Calculated properties

VMn2Co3Ge2Si in Amm2, (010) surface / DFT-r2SCAN / surface energy per unit area: 1.66 J m-2
LuHf$_7$Os$_8$ in #221 / DFT-r2SCAN / magnetic moment per atom: 0.00 Bohr magnetons per atom
orange mercury(II) iodide in #137 / r²SCAN+rVV10 / formation energy: -0.33 eV per atom [observed: HgI2 (α (red, tetragonal), P42/nmc): formation enthalpy -105.4 kJ/mol (298.15 K)]
RuInGa2 in P-421m / r²SCAN+rVV10 / magnetic moment per atom: 0.00 Bohr magnetons per atom
CoO₄Ta in #113, temperature: 300 / Boltzmann equation in r²SCAN / average κ$_L$ at 300 K (BTE, r2SCAN): 18.35 W/m-K / lowest directional κ$_L$ at 300 K (r2SCAN, phonon BTE): 17.05 W/m-K / κ$_{ph}$ anisotropy ratio (max/min, 300 K, r2SCAN-BTE): 1.11 / average frequency-normalised phonon linewidth at 300 K (Boltzmann transport, r2SCAN): 0.82 % / Wigner coherence term as a fraction of the total lattice thermal conductivity at 300 K (r2SCAN, Boltzmann transport): 1.08 %
ZnBe2V2O8 in P-3, temperature: 300 / Boltzmann equation in the hybrid HSE06 / direction-averaged lattice thermal conductivity κ$_{lat}$ at 300 K from the HSE06 phonon BTE: 6.06 W/m-K / lowest principal lattice thermal conductivity κ$_{lat}$ at T = 300 K with the HSE06 hybrid functional: 5.20 W/m-K / κ$_L$,max/κ$_L$,min at 300 K (HSE06, BTE): 1.25 / HSE06 mean relative line width of the phonon modes at 300 K from the Peierls-Boltzmann equation: 1.87 % / wave-like tunneling fraction of κ$_L$ at 300 K from the Boltzmann transport equation with HSE06: 5.65 %
TlAlO$_3$ in #62, (121)-oriented surface / DFT-r2SCAN / surface energy per unit area: 1.14 J m-2
anti-CdI2-type Ti2O in P-3m1 / DFT-r2SCAN / spin polarization of the current (negative for minority spin): 0.00 % / smallest principal plasma frequency: 3.17 eV / intraband plasma frequency maximised over crystal directions: 4.87 eV / bulk resistivity times mean free path, ρ$_{0λ}$: 16.2 10⁻¹⁶ Ω m² / best-axis ρλ product: 11.0 10⁻¹⁶ Ω m² / resistivity–mean free path product along the least favorable axis: 21.2 10⁻¹⁶ Ω m²
GaN in Pm-3n / DFT-HSE06 / magnetic moment per atom: 0.00 Bohr magnetons per atom
Cu$_2$MgTiO$_4$ in #12, temperature: 300 / r²SCAN+U / r²SCAN+U Boltzmann transport lattice thermal conductivity κ$_{lat}$ along [001] at 300 K: 6.87 W/m-K
GeSi$_3$C$_4$ in #31 / evGW0 / theoretical band-gap energy: 3.61 eV
GeAsTe3 in R-3, temperature: 600, bands: hse06, carriers: holes, doping: 19 / phonons at Γ and the response to a field (r²SCAN+rVV10) / relative permittivity ε$_r$ (static, AMSET input): 50.6 / effective polar-mode energy E$_{po}$: 16 meV
ThBi$_2$ in #129 / r²SCAN+rVV10, from the Fermi surface / average plasma frequency ω$_p$: 4.38 eV
cubic GeTe in Fm-3m / DFT-HSE06 / volume per atom: 26.4 Å³ per atom [observed: volume 27.27 Å³/atom (diffraction)]
Mg$_2$TeS in #122, temperature: 300 / Boltzmann equation in PET-MAD, on a structure that the potential relaxed and DFT didn't / off-diagonal share of the lattice thermal conductivity at 300 K in an MLIP-based BTE calculation: 1.24 % / 4-phonon scattering normalised by total scattering for heat-transporting modes at 300 K (phonon Boltzmann equation, MLFF): 11.5 % / Λ$_{50}$ at 300 K (phonon BTE, MLIP): 167.9 nm / a-axis lattice thermal conductivity at 300 K (BTE, machine-learned potential): 11.31 W/m-K / b-axis lattice thermal conductivity at 300 K (machine-learned interatomic potential, phonon BTE): 11.31 W/m-K / c-axis lattice thermal conductivity at 300 K from the Boltzmann transport equation with a machine-learned potential: 10.36 W/m-K
Ba$_8$Fe$_7$GaSi$_4$O$_{28}$ in #3 / r²SCAN+U / formation energy: -2.66 eV per atom
Mg$_3$CdPo$_4$ in #121 / r²SCAN+rVV10 / compression modulus: 34 GPa
Li$_3$Ag$_2$Zn$_4$ in #164 / DFT-r2SCAN / volume per atom: 14.7 Å³ per atom
hexagonal Al<sub>3</sub>Cu<sub>2</sub>Pr in P6/mmm, No. 191 / DFT-r2SCAN / shear modulus: 69 GPa / Young's modulus (Y): 170 GPa
IrAlSi6 in R-3m / DFT-r2SCAN / theoretical band-gap energy: 0.00 eV
KNa2AlF6 in R3 / DFT-r2SCAN (remark: without LO-TO splitting) / highest optical phonon frequency at Γ: 588 1/cm
RhSn in Pnma, (101) surface / DFT-r2SCAN / surface energy per unit area: 1.44 J m-2
CaMgMn$_2$O$_4$ in #166 / a symmetry test for piezoelectricity / (e$_{31}$,f²/ε)_max: 0.0 GPa / hydrostatic piezoelectric coefficient d$_h$: 0.0 pC/N / max. piezoelectric shear coefficient d$_{shear}$: 0.0 pC/N / maximum thickness-shear electromechanical coupling coefficient k²: 0.0 %
FeSbO3 in Cmc21 / r²SCAN+U / magnetic moment per atom: 0.00 Bohr magnetons per atom